Calculations on Ba₂AsBr [No. 166] with SevenNet-l3i5 (machine-learned potential) yield a volume of 39.2 Å³ per atom.

Calculations on GeAs₂S₂Te₂ [No. 44] with PET-OMAD-S (machine-learned potential) yield a volume of 23.9 Å³ per atom.

With r2SCAN+D3(BJ), we obtain for demicheleite-(Cl) (BiSCl) [No. 62] a volume of 25.7 Å³ per atom. Experimentally, BiSCl (Pnma) has a volume of 25.33 Å³/atom (diffraction).

Calculations on Mg6MnO8 [Fm-3m] (+1% uniaxial strain along [001]) with PET-OMat-S (machine-learned potential) yield a volume of 10.2 Å³ per atom.

With r2SCAN+rVV10, we obtain for Co₅Ni [No. 65] (+1.6% uniaxial strain along [100]) a volume of 10.7 Å³ per atom.

Calculations on MgHgPb₂P₄ [No. 82] with DFT (PBEsol) yield a volume of 26.4 Å³ per atom.

Calculations on Na₂AlF₅ [No. 71] with PET-MAD-S 1.6 (machine-learned potential) yield a volume of 12.1 Å³ per atom.

Calculations on Mn₃Fe₉Co₂Ni [No. 8] with MACE-MPA-0 (machine-learned potential) yield a volume of 11.0 Å³ per atom.

With MACE-MPA-0 (machine-learned potential), we obtain for CoCu₅ [No. 10] a volume of 11.8 Å³ per atom.

Calculations on Ta₂VWN₄ [No. 156] (-2.4% biaxial strain in the (0001) plane) with PET-OMat-S (machine-learned potential) yield a volume of 9.8 Å³ per atom.

With DFT (PBEsol), we obtain for Rb₂AgCrI₆ [No. 164] (no spin) a volume of 36.7 Å³ per atom.

With SOGGA, we obtain for Mg₂ZrTiIr₂Zn₂ [No. 115] a volume of 15.6 Å³ per atom.

Calculations on C₂H₆Br₅SeTa [No. 36] (at 4 GPa) with vdW-DF-cx yield a volume of 16.0 Å³ per atom.

Calculations on BaGd₂Se₃ [No. 12] (-0.8% biaxial strain in the (100) plane) with hybrid DFT (HSE06) yield a volume of 27.6 Å³ per atom.

Calculations on CaCo₂Ga₂ [No. 139] with hybrid DFT (HSE06) yield a volume of 16.6 Å³ per atom.

Calculations on Ta₃Co₅ [No. 65] with DFT (PBEsol) yield a volume of 12.7 Å³ per atom.